Simulation summary

* PtZrTiS₆, ultrathin sheet, +1.5% biaxial strain in its plane: PBE directionally averaged hole effective mass (harmonic mean) 0.465 m0, strain energy per atom 3.366 meV per atom, mean in-plane 2D stress (positive = tensile) 1.086 N/m
* Al₈C₃N₄ (No. 166), at 2.5 GPa: MACE-MPA-0 (machine-learned potential) V/N 11.2 Å3/atom [measured: Al8C3N4 (R-3m) at ambient pressure: volume = 10.93 Å³/atom (diffraction)]